First-principles data

Ca4O19Re6 (space group I23, cubic) by a learned potential, at 300 K with vibrations, on a structure that the potential relaxed and DFT didn't -> volume at 300 K from a machine-learned potential including vibrational effects 12.79 Å³ per atom
BN (space group Imm2, orthorhombic) by a learned potential, at 300 K with vibrations, on a structure that the potential relaxed and DFT didn't -> volume at 300 K from a machine-learned potential including vibrational effects 10.62 Å³ per atom; vs expt.: BN (F-43m): volume = 5.91 Å³/atom (diffraction)
CoCuSc2 (space group Fm-3m, cubic) by a learned potential, at 300 K with vibrations, on a structure that the potential relaxed and DFT didn't -> volume at 300 K from a machine-learned potential including vibrational effects 16.25 Å³ per atom
Co2OSiV3 (space group Fd-3m, cubic) by a learned potential, at 300 K with vibrations, on a structure that the potential relaxed and DFT didn't -> volume at 300 K from a machine-learned potential including vibrational effects 10.93 Å³ per atom
OSSi (space group I-43m, cubic) by a learned potential, at 300 K with vibrations, on a structure that the potential relaxed and DFT didn't -> volume at 300 K from a machine-learned potential including vibrational effects 24.03 Å³ per atom
Cu4Cd2Zn (space group R-3) by a learned potential, at 300 K with vibrations, on a structure that the potential relaxed and DFT didn't -> volume at 300 K from a machine-learned potential including vibrational effects 14.72 Å³ per atom
HfO2 (space group P2_1/c, monoclinic) by a learned potential, at 300 K with vibrations, on a structure that the potential relaxed and DFT didn't -> volume at 300 K from a machine-learned potential including vibrational effects 11.55 Å³ per atom; vs expt.: HfO2 (Fm-3m): volume = 11.15 Å³/atom (diffraction)
Y8CP6 (space group Fm-3m) by a learned potential, at 300 K with vibrations, on a structure that the potential relaxed and DFT didn't -> volume at 300 K from a machine-learned potential including vibrational effects 23.28 Å³ per atom